Formula, Symmetry, Theory, Volume [Å³ per atom], measured
cubic GaP, -, LDA, 19.6, volume = 20.24 Å³/atom (diffraction)
InBr3, C2/m, BEEF-vdW, 35.2, volume = 30.33 Å³/atom (diffraction)
fluorite-type LuH2, Fm-3m, PBE, 10.5, volume = 10.62 Å³/atom (diffraction)
orthorhombic YTiO3, -, MS2, 11.5, "volume = 11.55 Å³/atom (293 K, diffraction)"
Tl2Te, C2/c, AM05, 33.3, "volume = 32.68 Å³/atom (293 K, diffraction)"
heazlewoodite (Ni3S2), -, rev-vdW-DF2, 13.3, volume = 13.60 Å³/atom (diffraction)
cubic Cu3N, -, MS2, 13.4, volume = 13.87 Å³/atom (diffraction)
Cs2HfF6, P-3m1, PBEsol, 19.3, volume = 19.65 Å³/atom (diffraction)
BiO(IO3), Pca21, vdW-DF3-opt2, 14.8, "volume = 14.96 Å³/atom (296 K, diffraction)"
chalcopyrite ZnGeP2, -, HSEsol, 19.6, volume = 20.05 Å³/atom (diffraction)
KI, Fm-3m, HSEsol, 43.3, volume = 43.78 Å³/atom (diffraction)
CsCl-type TmCd, -, r2SCAN, 24.7, volume = 24.21 Å³/atom (diffraction)
α-quartz GeO2, P3121, vdW-DF2, 14.6, volume = 13.53 Å³/atom (diffraction)
PrAlO3, R-3c, r2SCAN0, 10.6, volume = 10.78 Å³/atom (diffraction)
RbInS2, C2/c, r2SCAN+D3, 29.5, volume = 29.33 Å³/atom (diffraction)
β-K3AlF6, -, LAK, 14.8, -